Simulation summary

With PET-OMat-S (machine-learned potential), we obtain for tetragonal Pd3FePt4 (space group P4/mmm, tetragonal) a G_VRH of 54.78 GPa, a Young's modulus (Voigt–Reuss–Hill average) of 149.6 GPa, a stiffness matrix element C11 of 297.1 GPa, a stiffness matrix element C12 of 105.3 GPa, a stiffness matrix element C13 of 157.4 GPa and a stiffness matrix element C33 of 232.0 GPa.
Calculations on VIrCoGe (space group P4mm) with HSE06 yield a calculated electronic band gap of 0.0 eV.
Calculations on tetragonal HfRh4In2Si (space group P4/mmm, tetragonal) with MACE-MPA-0 (machine-learned potential) yield a formation energy of -0.6 eV per atom.
Calculations on zinc-blende cadmium selenide (space group F-43m, cubic) with CHGNet 0.3.0 (machine-learned potential) yield a v_L (polycrystal) of 3.584 km/s, a transverse acoustic velocity v_T in polycrystalline form of 1.601 km/s and a Debye temperature derived from elastic moduli of 173.3 K. Experimentally, CdSe (P63mc) has a longitudinal speed of sound of 3.68 km/s (polycrystal, 295 K, ultrasonic pulse-echo), a transverse speed of sound of 1.622 km/s (polycrystal, 295 K, ultrasonic pulse-echo) and a Debye temperature of 181 K.
With SevenNet-l3i5 (machine-learned potential), we obtain for tetragonal Cr5Ge3 (space group I4/mcm, tetragonal) an average volume per atom of 13 Å^3/atom.
Calculations on tetragonal AuZn2Ag (space group P4/mmm, tetragonal) with PBEsol yield a stiffness matrix element C13 of 122.3 GPa, a stiffness matrix element C33 of 132.6 GPa, a stiffness matrix element C44 of 62.59 GPa and a Voigt-Reuss-Hill Poisson ratio ν_VRH of 0.407.
Calculations on tetragonal Al8Sn (space group I4/mmm, tetragonal) with PET-MAD-S 1.6 (machine-learned potential) yield a lowest optical-branch frequency at the BZ center (negative for an imaginary mode) of 79.12 cm-1.
Calculations on ZrPtSb (space group Pnma) with HSE06 yield a density of states within about 0.4 eV of the Fermi energy of 0.393 states/eV per atom.
With r²SCAN, we obtain for tetragonal Bi2RuFeO6 (space group P4/mmm, tetragonal) a magnetic moment of 0.6 Bohr magnetons per atom.
Calculations on triclinic CH3N3O2S (space group P-1, triclinic) (uniaxial [001] strain of +2%) with LDA yield a hole effective mass (harmonic mean over directions) of 5.033 m₀.
With PBEsol, we obtain for cubic AgBSi4N4 (space group P-43m, cubic) (remark: doubtful) an average high-frequency dielectric constant of 7.343 and a long-wavelength index of refraction (isotropic average) of 2.710.
Calculations on rhombohedral NiV2MoO6 (space group R3, rhombohedral) with MACE-MPA-0 (machine-learned potential) (remark: not the ground state; doubtful: it relaxed to a cell whose proportions differ from the given one's by over 8%; without LO-TO splitting) yield a highest Γ-point phonon frequency of 678 cm-1.
Calculations on 1T-hafnium disulfide (space group P-3m1, trigonal) (uniaxial [0001] strain of -2%) with HSE12 yield an effective mass of electrons of 0.59 m₀.
Calculations on trigonal NpAlGa (space group P3m1, trigonal) with HSE06 yield a calculated electronic band gap of 0.0 eV.
Calculations on tetragonal SrPdCuAsSb (space group P4/nmm, tetragonal) with PBEsol yield a compression modulus of 85 GPa.
Calculations on tetragonal LuCrRh6 (space group P4/mmm, tetragonal) with HSE06 yield a formation energy of -0.3 eV per atom.